Simulation summary

Task: estimate the r2SCAN meta-GGA result for Cu2 Ga5 V1 (I4/mmm, tetragonal).
Answer: volume 14.2 Å³/atom

Task: estimate the r2SCAN+rVV10 result for Be1 S3 Zn2 (Imm2, orthorhombic).
Answer: volume 17.5 Å³/atom

Task: estimate the r2SCAN meta-GGA result for Be1 F6 Ni1 (P-1, triclinic).
Answer: volume 10.9 Å³/atom

Q: What does r2SCAN meta-GGA give for Os2 Si2 Tb1 (I4/mmm, tetragonal)?
A: The volume is 16.7 Å³/atom.
Experiment gives Os2 Si2 Tb1 (I4/mmm) a volume of 16.62 Å³/atom (diffraction).

Task: estimate the BEEF-vdW result for Al4 Ho1 Pr1 (P6/mmm, hexagonal).
Answer: volume 21.9 Å³/atom

Q: What does r2SCAN meta-GGA give for LaMo2As2 (Immm)?
A: The volume is 20.3 Å³/atom.

Task: estimate the r2SCAN meta-GGA result for W2 Zr1 (Fd-3m, cubic).
Answer: volume 18.5 Å³/atom
In experiments on it, the volume is 18.36 Å³/atom (diffraction).

Task: estimate the r2SCAN meta-GGA result for Ag11Sb (C2/m).
Answer: volume 18.1 Å³/atom

Task: estimate the r2SCAN meta-GGA result for Hf1 Na1 O4 Sc1 (Pnma, orthorhombic).
Answer: volume 12.1 Å³/atom

Task: estimate the r2SCAN meta-GGA result for Pt2 Si1 Y1 (Pnma, orthorhombic).
Answer: volume 17.4 Å³/atom

Q: What does r2SCAN meta-GGA give for Al1 Ge1 Tc1 (C2/c, monoclinic)?
A: The volume is 14.2 Å³/atom.

Q: What does DFT (PBE) give for Au1 K2 (I4/mcm, tetragonal)?
A: The volume is 41.9 Å³/atom.